Simulation summary

At the rev-vdW-DF2 level, WMoSe4 (space group P-6m2) (+1.5% biaxial strain in the (0001) plane) shows a calculated minimum direct band gap of 1.191 eV. Experimentally, unstrained WMoSe4 (alloy, P63/mmc) has a smallest direct gap of 1.6 eV (80 K, reflectance).

According to GGA-PBEsol, Al3As2Sb (space group I-4m2) (on the lattice of Ga3As2Sb) has a calculated minimum direct band gap of 1.145 eV.

At the r²SCAN+rVV10 level, Mg3SSeTe (space group P3m1) (-0.5% uniaxial strain along [11-20]) shows a calculated minimum direct band gap of 1.894 eV.

According to HSE06@PBE, KI (space group Fm-3m) has a calculated minimum direct band gap of 4.910 eV. In experiments on KI (Fm-3m), the band gap is 6.3 eV.

According to GW (G0W0 from PBE), zirconium disulfide (ZrS2) (space group P-3m1) (-0.75% biaxial strain in the (0001) plane) has a calculated minimum direct band gap of 2.352 eV.

At the PBE0@PBE level, orthorhombic lithium magnesium nitride shows a calculated minimum direct band gap of 4.132 eV. Experiment gives LiMgN (alloy, Fm-3m) a band gap of 3.2 eV (photoacoustic spectroscopy).

According to AM05, hexagonal germanium dioxide has a calculated minimum direct band gap of 3.301 eV. In experiments on GeO2 (P3121), the band gap is 6.6 eV (hexagonal, quartz type).

According to GW (G0W0 from PBE), PbGeC2 (space group P3m1) has a calculated minimum direct band gap of 0.672 eV.

At the PBE0 level, AuI (space group P42/ncm) shows a calculated minimum direct band gap of 3.225 eV.

At the r²SCAN level, 8H-zinc sulfide (-1% uniaxial strain along [0001]) shows a calculated minimum direct band gap of 2.739 eV. In experiments on unstrained ZnS (8H, P63mc), the band gap is 3.83 eV.

According to r²SCAN+rVV10, PbBeS2 (space group P-6m2) has a calculated minimum direct band gap of 1.389 eV.

According to HSE06@PBE, Ga8P7Sb (space group Cm) (+4.5% uniaxial strain along [010]) has a calculated minimum direct band gap of 0.869 eV.

According to TPSS, Sn2Si3C5 (space group R3m) has a calculated minimum direct band gap of 1.901 eV.

At the GGA-PBE level, Cu2InAlO4 (space group P-3m1) shows a calculated minimum direct band gap of 1.213 eV.

At the HSEsol level, an atomically thin sheet of Sn2Ge2SSe3 (-0.5% biaxial strain in its plane) shows a calculated minimum direct band gap of 1.545 eV.

At the r²SCAN level, GeSi2 (space group P-3m1) (-3.6% biaxial strain in the (0001) plane) shows a calculated minimum direct band gap of 1.288 eV.